Computed values

hexagonal lead tantalum telluride PbTaTe3 (P6_3/mmc, #194) by SevenNet-0 (machine-learned potential) (remark: doubtful: it relaxed to a cell whose proportions differ from the given one's by over 8%) -> volume 30.2 Å³ per atom
tetragonal Mn-Fe-Ni compound MnFeNi6 (P4/mmm, #123) by BLYP -> net magnetic moment 1.20 μB per atom
rhombohedral NiAgAsCl (R3m, #160), biaxially strained by -1.5% in the (0001) plane by PBEsol -> strain normal to the (0001) plane 1.092 %
Mn2AlB2 MAB phase (Cmmm), +1% uniaxial strain along [100] by LDA -> density of states within about 0.2 eV of the Fermi level 0.621 states/eV per atom, spin polarisation near the Fermi level 18.64 %, largest spin moment on one atom 0.299 μB [experiment: unstrained Mn2AlB2 (Cmmm): ordered moment = 0.71 μB (for Mn, 1.6 K, neutron powder diffraction)]
cubic iron platinum (Pm-3m, #221) by r2SCAN (remark: not the ground state; doubtful: it includes the strain energy of another functional's geometry) -> formation energy -0.15 eV per atom [experiment: FePt (P4/mmm): formation enthalpy = -45.9 kJ/mol (give or take 0.02)]
hexagonal nickel chromium phosphide NiCrP (P-62m, #189) by PBE -> net magnetic moment 0.39 μB per atom [experiment: NiCrP (Pnma): net moment = 0.272 μB/atom (with 9.7% by weight of a second NiCrP phase, at 4.2 K, from an Arrott plot of magnetisation, on a polycrystal)]
orthorhombic ordered In0.75Ga0.25Te0.5Se0.5 (F222, #22), under uniaxial strain of -2% in the [001] direction by WC -> volume 28.1 Å³ per atom
trigonal zinc germanium dinitride (P3m1, #156), in the ZnSnN2 lattice by PBE -> density of states within about 0.2 eV of the Fermi level 0.081 states/eV per atom